MgPtGa (P-6m2) / RPA@r2SCAN / formation energy: -0.7 eV/atom
Sc2Se3 (Pnma, No. 62) / rev-vdW-DF2 / lowest optical phonon at the zone centre (negative if imaginary): 57.70 cm⁻¹ / onset of strong absorption (10 per μm): 1.376 eV / reflectance at 589 nm: 41.91 % / refractive index at 589 nm: 4.390 / extinction coefficient at 589 nm: 1.085 / refractive index at 193 nm: 1.355
Ag3AsO4 (R3c, No. 161) / DFT-PBEsol (remark: doubtful: the gap is so narrow that the bands may be crossed or inverted) / calculated band gap: 0.1 eV; vs experiment: Ag3AsO4 (P-43n): band gap 1.6 eV (powder)
SrFeSb2O6 (R3, No. 146) / HSE12s / net magnetic moment: 0.4 μB/atom
Sr2Ir4InGe3 (P-4m2, No. 115) / HSEsol / density of states within about 0.2 eV of the Fermi level: 0.352 states/eV per atom
Fe2Co2Pd4As3P (Fmm2, No. 42), +2.4% shear strain between [010] and [001] / r2SCAN+rVV10 / density of states within about 0.4 eV of the Fermi level: 0.740 states/eV per atom / energy relative to the unstrained cell: 0.670 meV/atom / shear stress: 0.691 GPa
Cd4Zn4Se7Te (Pmm2, No. 25) / mBJ / calculated smallest direct gap: 1.936 eV
ZnSb2O6 (C2/m, No. 12), at 20 GPa / DFT (r2SCAN) (remark: doubtful) / hole mass (harmonic mean over directions): 1.176 m_e
P2Te3 (C2/m, No. 12) / HSE06+D3(BJ) (remark: doubtful) / calculated band gap: 0.2 eV
Ta7Ni (Im-3m, No. 229) / DFT (r2SCAN) / Poisson's ratio (Hill average): 0.383 / longitudinal speed of sound in a polycrystal: 4.107 km/s / transverse speed of sound in a polycrystal: 1.789 km/s / elastic Debye temperature: 233.6 K
CdHgSTe (P3m1, No. 156), +0.5% biaxial strain in the (11-20) plane / DFT (LDA) / energy relative to the unstrained cell: 0.299 meV/atom / mean in-plane stress, positive in tension: 0.347 GPa
Mg2Cd3SeTe4 (I4mm, No. 107) / rSCAN / calculated band gap: 0.0 eV
FeNi3S4 (P-43m, No. 215), +3% biaxial strain in the (001) plane / MACE-MPA-0 (machine-learned potential) / volume: 17 Å³/atom
ScInSi2 (P-3m1, No. 164) / hybrid DFT (HSE06) / volume: 20 Å³/atom
Sr2PtAuAl12 (I4/mmm, No. 139) / vdW-DF-C09 / calculated band gap: 0.0 eV
HfN (P63/mmc, No. 194), started as P63/mmc / GW (G0W0@PBE) / density of states within about 0.2 eV of the Fermi level: 0.240 states/eV per atom